SnSi3C4 (Amm2)
functional: PET-MAD-S 1.6 (machine-learned potential)
heat of formation: 0.05 eV atom⁻¹

In2Cu2S3Se (C2)
functional: DFT-r2SCAN
remark: doubtful: the gap is so narrow that the bands may be inverted
m_e*: 0.06 m0

Pb4C3Ge (P3m1)
functional: rev-vdW-DF2
heat of formation: 1.27 eV atom⁻¹

YScGa4N6 (Cm), +0.8% biaxial strain in the (100) plane
functional: DFT-r2SCAN
maximum distance from Sc to its first-shell neighbors: 2.132 angstrom
strain perpendicular to the (100) plane: -0.815 %

ReMo3S8 (P-6m2), -1% axial strain in the [11-20] direction
functional: PBE+D3(BJ)
mean atomic volume: 17.0 Å3/atom

bixbyite In2O3 (Ia-3), -1% (001) biaxial strain
functional: DFT-PBEsol
remark: doubtful
hole effective mass m_h* harmonically averaged over directions: 7.345 m0

Cd3HgO4 (P4/mmm), on the lattice of MnCd3O4
functional: revPBE
calculated band-gap energy: 0.00 eV

Al2O2Te (I4/mmm)
functional: revTPSS
N(E) within ~0.2 eV of E_F: 0.289 states/eV per atom

AlGa3P4 (P-43m), -1.2% biaxial strain in the (001) plane
functional: DFT-PBEsol
remark: without LO-TO splitting
highest Γ-point phonon frequency: 440 cm⁻¹

LiAgClBr (P3m1), +2% (10-10) biaxial strain
functional: DFT-PBE
mean atomic volume: 26.8 Å3/atom

double perovskite NbScBa2O6 (Fm-3m)
functional: SevenNet-l3i5 (machine-learned potential)
mean atomic volume: 14.5 Å3/atom

BiSb3Te6 (R3m)
functional: PBE+D3
mean atomic volume: 33.5 Å3/atom

AlGaB2N4 (Amm2), +2% uniaxial deformation along [100], cell otherwise fixed
functional: vdW-DF-cx
remark: doubtful
hole effective mass m_h* harmonically averaged over directions: 0.679 m0

CuAlSe2 (Amm2)
functional: rev-vdW-DF2
calculated band-gap energy: 0.00 eV
observed: CuAlSe2 (I-42d): band gap = 2.6 eV

Cu6TeSe5 (P3m1), +2% (0001) biaxial strain
functional: DFT-PBE
a-axis length: 4.122 angstrom
length of lattice vector c: 17.74 angstrom
volumetric mass density: 5.751 g/cc
average nearest-neighbor distance: 2.440 angstrom
distance from copper to the closest atom in its first coordination shell: 2.391 angstrom
maximum distance from Cu to its first-shell neighbors: 2.548 angstrom

SnZrS3Se (P3m1), at 3 GPa
functional: DFT (LDA)
mean atomic volume: 21.0 Å3/atom

RuSi2 (Fm-3m)
functional: DFT-PBE
volumetric mass density: 5.698 g/cc
average nearest-neighbor distance: 2.460 angstrom
a-axis length: 5.681 angstrom
average Ru-site bond length (8 nearest neighbors): 2.460 angstrom

TaWSe4 (P-6m2)
functional: TPSS
calculated band-gap energy: 0.00 eV

Hf2TaC3 (Immm), in the TaTi2C3 lattice
functional: DFT-PBE
average nearest-neighbor distance: 2.181 angstrom
average Hf-site bond length (6 nearest neighbors): 2.204 angstrom

NbFeTe3 (P2_1/m), moments aligned ferromagnetically
functional: PBE+D3(BJ)
N(E) within ~0.2 eV of E_F: 0.483 states/eV per atom
spin polarisation near the Fermi level: 8.04 %
max. atomic spin moment m_s: 2.014 Bohr magnetons

Ta (Im-3m)
functional: DFT-PBE
elastic modulus C44: 75.65 GPa
observed: C44 = 82 GPa (bcc)

AlCl3, ultrathin sheet, under an in-plane biaxial strain of +2%
functional: PET-OMat-S (machine-learned potential)
elastic strain energy: 5.018 meV/atom
average in-plane stress σ_2D (+ tensile, − compressive): 0.983 N/m

CuPt-ordered In2PAs (R3m)
functional: DFT-HSE06
calculated E_g (direct): 0.847 eV

Al5B2N7 (R3m)
functional: DFT-r2SCAN
a-axis length: 2.964 angstrom
length of lattice vector c: 50.63 angstrom
volumetric mass density: 3.291 g/cc
average nearest-neighbor distance: 1.744 angstrom

ReWPb2O6 (Fm-3m)
functional: DFT-PBE
magnetic moment per atom: 0.08 μB/atom

Li2SiO3 (Cmc2_1), -3.6% (001) biaxial strain
functional: DFT-r2SCAN
hole effective mass m_h* harmonically averaged over directions: 2.928 m0
elastic strain energy: 15.95 meV/atom
mean biaxial stress (tension positive): -7.122 GPa

CdCoO2 (R-3m)
functional: DFT-PBEsol
mean atomic volume: 10.9 Å3/atom

Cd2AsBr, ultrathin sheet, uniaxial strain of +2.4% in the sheet plane, transverse to the shortest primitive vector, no Poisson relaxation
functional: DFT-PBE
workfunction: 4.63 eV

In2Ga5P7 (R3m), +4.5% uniaxial strain along [1-100]
functional: PET-OMAD-S+D3(BJ) (machine-learned potential)
mean atomic volume: 21.4 Å3/atom

RbGeBr3 (Pm-3m), at 2 GPa
functional: PW91
calculated band-gap energy: 0.26 eV
observed: RbGeBr3 (perovskite) at ambient pressure: band gap = 2.74 eV

beta-Si3N4
functional: MS2
remark: doubtful: it includes the strain energy of another functional's geometry
heat of formation: -1.07 eV atom⁻¹
observed: formation enthalpy = -828 kJ/mol (powder, 298.15 K, fluorine combustion calorimetry)

Ti3TaC4 (P-43m)
functional: PET-OMat-S (machine-learned potential)
heat of formation: -0.22 eV atom⁻¹